First-principles data

According to the RPA on formation and cohesion (on r2SCAN's orbitals), cubic rhodium lead boride (Rh6Pb2B) (No. 225) has a RPA atomization energy per atom of 5.24 eV atom⁻¹ and a formation energy E_f at the RPA level of -0.19 eV atom⁻¹.
At the r²SCAN level, Ba2NiWO6 (Fm-3m) shows a crystallographic density Dx of 7.75 g/cm^3, an E_hull (compound itself excluded from the hull) of -30 meV/atom and an atomization energy per atom of 6.00 eV atom⁻¹.
According to G0W0 with spin-orbit coupling, trigonal barium bismuth oxide (BaBi2O6) (No. 162) has a theoretical Eg of 3.24 eV. In the lab, it shows an optical gap of 1.93 eV (diffuse reflectance).
According to G0W0@r2SCAN, trigonal CdSb2O6 (No. 162) has a lowest direct QP gap from one-shot GW starting from r2SCAN of 4.35 eV and a difference between the direct and fundamental band gaps (G0W0 from r2SCAN) of 0.30 eV.
According to r2SCAN+rVV10, the (011) surface of KAgSe2 (Pmmm) has an E_surf of 0.28 J m-2.
At the r2SCAN+rVV10 level, the (10-14) surface plane of rhombohedral rubidium bismuth selenide (RbBiSe2) (No. 166) shows an E_vac − E_VBM of 4.61 eV.
According to r²SCAN, the monoclinic Li2TeS3(012) surface (No. 14) has an E_surf of 0.22 J m-2.
At the the relaxation of a second structure type (r2SCAN) level, cubic ZrPtSn intermetallic (No. 216) shows a theoretical Kohn–Sham gap of the PbFCl-type polymorph relative to the original structure of -1.12 eV and a volume change on transformation to the PbFCl-type structure of -6.6 %.
According to r2SCAN+DMFT at 600 K with a fixed double counting, monoclinic manganese iron boride (MnFeB) (No. 12) has a magnetic-ion PDOS normalized to the total DOS at the poorer DMFT gap edge (0 when the gap is absent or determined by a wide band) of 0.00 %.
At the the RPA on formation and cohesion (on r2SCAN's orbitals) level, cubic magnesium zinc sulfide (MgZn3S4) (No. 215) shows a formation energy E_f at the RPA level of -1.183 eV atom⁻¹ and a RPA atomization energy per atom of 3.14 eV atom⁻¹.
According to r2SCAN+D4, orthorhombic CH4O2N2 (No. 19) has a ΔHf of -0.62 eV atom⁻¹.
According to derived from ABINIT (r2SCAN) and from the RPA on the volume (on r2SCAN's orbitals), tetragonal lithium strontium phosphide (Li4SrP3) (No. 123) has a relative contraction on going to the RPA of 2.1 %.
According to r²SCAN, the rhombohedral Zr4CN3(01-15) surface (No. 166) has an electron work function of 2.98 eV.
At the r²SCAN level, orthorhombic NdFeAl4 intermetallic (No. 51) shows a crystallographic density Dx of 4.76 g/cm^3, an E_hull (compound itself excluded from the hull) of 38 meV/atom and a density of states at the Fermi energy of 0.36 per eV per atom.
At the DD-RSH-CAM level, monoclinic BaSF (No. 12) shows a theoretical DD-RSH-CAM band gap of 4.91 eV. As measured, BaSF (C2/m) has a band gap of 2.7 eV (optical reflectance).
At the HSE06 level, monoclinic vanadium oxide (V9O22) (No. 11) shows a theoretical Eg of 0.00 eV.
At the r²SCAN level, triclinic Mn4Fe3 intermetallic (No. 1) shows a shear modulus of elasticity of 56 GPa and a modulus of elasticity of 139 GPa.
At the r²SCAN level, hexagonal Fe3Ge2Si (No. 191) shows a magnetization μ_0M (r2SCAN) of 0.00 T.
At the HSE06 level, cubic Zn4Se3S (No. 215) shows a V/N of 22.3 Å³ per atom.
At the the RPA on the volume (on r2SCAN's orbitals) level, rhombohedral titanium vanadium carbide (TiVC2) (No. 166) shows a volume in the random-phase approximation of 9.50 Å³ per atom.
At the r²SCAN level, FeSi-type manganese monosilicide shows a shear modulus of elasticity of 107 GPa and a modulus of elasticity of 269 GPa.
According to r²SCAN, cubic Ni6AlSn intermetallic (No. 225) has a net magnetic moment μ of 0.15 Bohr magnetons per atom.
At the r2SCAN+U+rVV10 level, triclinic Sr8Y4CuW3O24 (No. 2) shows a ΔHf of -3.09 eV atom⁻¹.
At the r²SCAN level, Cs2KSbBr6 (Fm-3m) shows a ΔHf of -1.51 eV atom⁻¹.
At the r²SCAN level, CeScSb (I4/mmm) shows a crystallographic density Dx of 6.00 g/cm^3 and an atomization energy per atom of 4.50 eV atom⁻¹.
At the linear response in r2SCAN level, cubic tantalum germanide (TaGe) (No. 198) shows an electron-phonon mass enhancement parameter λ at the r2SCAN level of 0.33.
According to r²SCAN, HfTa2B6 (P6/mmm) has a V/N of 9.3 Å³ per atom.
At the r²SCAN level, cubic LiPtBi intermetallic (No. 216) shows a ΔHf of -0.47 eV atom⁻¹.
According to r²SCAN, hexagonal titanium vanadium germanide (Ti3V2Ge3) (No. 193) has a V/N of 15.1 Å³ per atom.
At the r²SCAN level, triclinic iron gallium oxide (Fe9Ga7O24) (No. 1) shows a crystallographic density Dx of 5.47 g/cm^3, an E_hull (compound itself excluded from the hull) of 29 meV/atom and an atomization energy per atom of 5.08 eV atom⁻¹.
According to r2SCAN+rVV10, the monoclinic Cu2Al2Te3S(101) surface (No. 5) has an E_vac − E_VBM of 5.17 eV.
According to r²SCAN, orthorhombic Al5As2PSe3 (No. 25) has an incompressibility of 54 GPa.